We ran DFT-HSE06 on cubic WMo2Mn [F-43m] and found that its theoretical band gap is 0.00 eV.

We ran MS-PBEl on HP3-silicon(IV) sulfide (-1.6% isotropic strain within the (001) plane) and found that its theoretical band gap is 3.78 eV.

When rhombohedral bismuth selenide chloride (BiSeCl) [R3m] is calculated with HSE06+D3(BJ), the theoretical band gap is 1.96 eV.

When Mg2Hg4Se5S [Cm] is calculated with AM05, the theoretical band gap is 0.32 eV.

When monoclinic La4Se3OAt4 [Cm] is calculated with HSE06+D3(BJ), the theoretical band gap is 2.70 eV.

We ran DFT-HSE06 on tetragonal AgAu2InSb2 [P-4m2] and found that its theoretical band gap is 0.00 eV.

We ran DFT-HSE06 on trigonal BaCd2N2 [P-3m1] and found that its theoretical band gap is 0.75 eV.

We ran AM05 on LaPdAg2 [R3m] and found that its theoretical band gap is 0.00 eV.

When Mn2AlGe [I4mm] (+2% uniaxial strain along [110]) is calculated with HSEsol, the theoretical band gap is 0.00 eV.

When hexagonal MgGeS2 [P63mc] is calculated with DFT-HSE06, the theoretical band gap is 2.03 eV.

When monoclinic BaAu2Bi2 [P21/m] is calculated with DFT-HSE06, the theoretical band gap is 0.00 eV.

When orthorhombic RbAuS [Cmcm] is calculated with DD-RSH-CAM, the theoretical band gap is 3.83 eV.

We ran DFT-PBEsol on hexagonal Ti4C2PS [P-6m2] and found that its theoretical band gap is 0.00 eV.

When rhombohedral Y2ZnTiO6 [R-3] is calculated with DFT (LDA), the theoretical band gap is 3.03 eV.

We ran DFT-HSE06 on Ir2CuPt [Fm-3m] and found that its theoretical band gap is 0.00 eV.

We ran DFT-HSE06 on SrSc2O4 [Ama2] (+0.5% biaxial strain in the (010) plane) and found that its theoretical band gap is 4.93 eV.

We ran DD-r2SCANH on SO2 [P21] (at 6 GPa) and found that its theoretical band gap is 4.94 eV.

We ran DFT-PBEsol on monoclinic gallia (-1.5% isotropic strain within the (010) plane) and found that its theoretical band gap is 2.34 eV. Experiment gives unstrained Ga2O3 (beta, monoclinic, C2/m) a band gap of 4.6 eV (powder, 300 K, diffuse reflectance).

When vacancy-ordered double perovskite cesium hexabromotellurate [Fm-3m] (lattice fixed to that of Cs2TeCl6) is calculated with DD-r2SCANH, the theoretical band gap is 3.18 eV. Experiment gives unstrained Cs2TeBr6 (Fm-3m) an optical gap of 1.9 eV (powder, absorption edge).

When NiCuSn4 [P4/mmm] (+1.2% shear strain between [110] and [001]) is calculated with DFT-HSE06, the theoretical band gap is 0.00 eV.

When CaMgSi2Al [I-4m2] is calculated with DFT (LDA), the theoretical band gap is 0.00 eV.

We ran DFT-HSE06 on monoclinic ordered LaYP0.5Sb0.5Bi [P2/m] (-2.4% isotropic strain within the (100) plane) and found that its theoretical band gap is 0.00 eV.

When ScInN2 [P-4m2] (+0.75% uniaxial strain along [001]) is calculated with DFT-HSE06, the theoretical band gap is 2.28 eV.

We ran DFT-HSE06 on orthorhombic VNbN2 [Pmm2] (lattice fixed to that of TaNbN2) and found that its theoretical band gap is 0.00 eV.

We ran DFT-HSE06 on hexagonal silver aluminum oxide (AgAlO2) [P63/mmc] (+2.25% strain along the [1-100] axis, no transverse cell relaxation) and found that its theoretical band gap is 2.84 eV. As measured, unstrained AgAlO2 (β, cristobalite type) has a band gap of 2.95 eV.

We ran HISS on tetragonal TiRu2Al3 [P4/mmm] (lattice fixed to that of TiCo2Al3) and found that its theoretical band gap is 0.00 eV.

When rhombohedral NaLi2BiBr6 [R3] is calculated with DD-RSH-CAM, the theoretical band gap is 5.30 eV.

When hexagonal SrAgAuAl3 [P63/mmc] is calculated with DFT-HSE06, the theoretical band gap is 0.00 eV.

We ran GW (G0W0@PBE) on orthorhombic cadmium diphosphide (-1.5% strain along the [010] axis, no transverse cell relaxation) and found that its theoretical band gap is 1.99 eV. Measurements on unstrained CdP2 (phase not stated) find a band gap of 2.02 eV.

We ran DFT-HSE06 on orthorhombic ordered W0.5Mo0.5Ru [Pmmm] and found that its theoretical band gap is 0.00 eV.

We ran SCAN on cubic NaAg3TiSe4 [P-43m] and found that its theoretical band gap is 1.52 eV.

We ran r2SCAN+D3(BJ) on rhombohedral SnSTe [R-3m] (lattice fixed to that of TiSTe) and found that its theoretical band gap is 0.00 eV.